NiAs-type AlAs (P63/mmc) | DFT-r2SCAN | average volume per atom 18.1 Å3/atom; vs expt.: AlAs (F-43m): volume 22.67 Å³/atom (diffraction)
CaV2O6 (C2/c) | DFT-r2SCAN | average volume per atom 16.0 Å3/atom
strontium ruthenium oxide (SrRu$_{3}$O$_{9}$) (P2$_{1}$/m) | DFT-r2SCAN | average volume per atom 12.2 Å3/atom
silver aluminum selenide (AgAlSe$_{2}$) (P-4m2) | r2SCAN+rVV10 | average volume per atom 24.2 Å3/atom; vs expt.: AgAlSe2 (I-42d): volume 23.83 Å³/atom (diffraction)
magnesium beryllium selenide (MgBeSe$_{2}$) (Cm) | DFT-r2SCAN | average volume per atom 21.4 Å3/atom
magnesium iron fluoride (Mg$_{2}$FeF$_{6}$) (P4$_{2}$/mnm) | r2SCAN+U | average volume per atom 11.3 Å3/atom
VSiF6 (R-3) | r2SCAN+U | average volume per atom 11.5 Å3/atom
potassium lanthanum chloride (K$_{2}$LaCl$_{5}$) (Pnma) | r2SCAN+rVV10 | average volume per atom 27.4 Å3/atom; vs expt.: volume 28.29 Å³/atom (293 K, diffraction)
CuInTeS (Cc) | r2SCAN+rVV10 | average volume per atom 25.0 Å3/atom
Sr2HfRuO6 (I4/m) | DFT-r2SCAN | average volume per atom 12.9 Å3/atom
thallium aluminum oxide (TlAlO$_{2}$) (Fd-3m) | DFT-r2SCAN | average volume per atom 16.0 Å3/atom; vs expt.: TlAlO2 (R-3m): volume 14.90 Å³/atom (diffraction)
La$_{4}$Ti$_{9}$Si$_{4}$O$_{30}$ (C2/m) | r2SCAN+U | average volume per atom 11.8 Å3/atom
sodium osmium oxide (Na$_{5}$OsO$_{6}$) (C2/m) | DFT-r2SCAN | average volume per atom 11.8 Å3/atom
Na$_{5}$NiO$_{2}$S (P4/mmm) | DFT-r2SCAN | average volume per atom 18.4 Å3/atom; vs expt.: volume 18.99 Å³/atom (diffraction)
SrGe(BO$_{3}$)$_{2}$ (R-3) | DFT-r2SCAN | average volume per atom 10.8 Å3/atom
thulium silver sulfide (TmAgS$_{2}$) (I4$_{1}$md) | DFT-r2SCAN | average volume per atom 21.3 Å3/atom
Sc8Te3 (C2/m) | DFT-r2SCAN | average volume per atom 24.1 Å3/atom
HgSbP (P3m1) | r2SCAN+rVV10 | average volume per atom 23.9 Å3/atom
lanthanum nickel palladium oxide (La$_{2}$NiPdO$_{6}$) (P2$_{1}$/c) | r2SCAN+U | average volume per atom 12.3 Å3/atom
bismuth iridium oxide (Bi$_{2}$IrO$_{6}$) (Pc) | DFT-r2SCAN | average volume per atom 13.0 Å3/atom
rubidium bismuth oxide (RbBiO$_{2}$) (C2/c) | DFT-r2SCAN | average volume per atom 21.4 Å3/atom
monoclinic ZrO2 (P21/c) | DFT-r2SCAN | average volume per atom 11.8 Å3/atom; vs expt.: volume 11.70 Å³/atom (diffraction)
TeO$_{2}$ (Fdd2) | DFT-r2SCAN | average volume per atom 16.0 Å3/atom; vs expt.: TeO2 (P41212): volume 14.66 Å³/atom (diffraction)
NaCN2H (Pbcm) | DFT-r2SCAN | average volume per atom 11.6 Å3/atom; vs expt.: volume 11.86 Å³/atom (diffraction)